Computed values

Task: estimate the DFT-PBEsol result for the (100) surface of YPd2Si (space group Pnma) (3.6 Å film).
Answer: density of states within about 0.2 eV of the Fermi level 0.719 states/eV per atom

Task: estimate the DFT (LDA) result for the (001) surface of B19 WIr (space group Pmma) (4.8 Å film).
Answer: density of states within about 0.2 eV of the Fermi level 0.957 states/eV per atom

Q: What does DFT-PBEsol give for the (101) face of tetragonal WPd5Cu4 (space group P4/mmm) (11.0 Å thick layer)?
A: The density of states within about 0.2 eV of the Fermi level is 0.696 states/eV per atom.

In experiments on DyIr2Si2 (I4/mmm), the ordered moment is 10 μB (for Dy, neutron diffraction and Mössbauer study).
Task: estimate the DFT-r2SCAN result for tetragonal DyIr2Si2 (space group I4/mmm).
Answer: density of states within about 0.2 eV of the Fermi level 0.503 states/eV per atom, spin polarisation near the Fermi level -44.88 % and largest spin moment on one atom 4.635 μB

Task: estimate the DFT-PBEsol result for RhPtCu2 (space group R3m).
Answer: density of states within about 0.2 eV of the Fermi level 1.142 states/eV per atom, mean Fermi velocity 2.844 10⁵ m/s, shear modulus (Hill average) 85.38 GPa, Young's modulus (Hill average) 227.5 GPa, elastic constant C11 392.5 GPa and elastic constant C12 175.3 GPa

Task: estimate the DFT (LDA) result for trigonal Ti6Pb2O (space group P-3m1).
Answer: density of states within about 0.2 eV of the Fermi level 1.027 states/eV per atom

Task: estimate the DFT-HSE06 result for the (110) surface of Rh8Cu (space group I4/mmm) (5.6 Å film).
Answer: density of states within about 0.2 eV of the Fermi level 0.696 states/eV per atom

Q: What does BLYP give for the (11-20) face of rhombohedral HfV3C4 (space group R-3m) (6.0 Å thick layer)?
A: The density of states within about 0.2 eV of the Fermi level is 0.550 states/eV per atom.

Task: estimate the DFT-HSE06 result for the (001) face of orthorhombic HfZrSn (space group Pnma) (13.6 Å thick layer).
Answer: density of states within about 0.2 eV of the Fermi level 0.644 states/eV per atom

Task: estimate the DFT (LDA) result for Pt3TeSe5 (space group R3).
Answer: density of states within about 0.2 eV of the Fermi level 0.275 states/eV per atom

Task: estimate the DFT-PBEsol result for a slab cut parallel to the (100) plane of Hf2IrSi2 (~8 Å thick, indexed on the ordered crystal's axes).
Answer: density of states within about 0.2 eV of the Fermi level 0.715 states/eV per atom

Q: What does DFT-r2SCAN give for triclinic Ag4Al5 (space group P-1)?
A: The density of states within about 0.2 eV of the Fermi level is 0.287 states/eV per atom.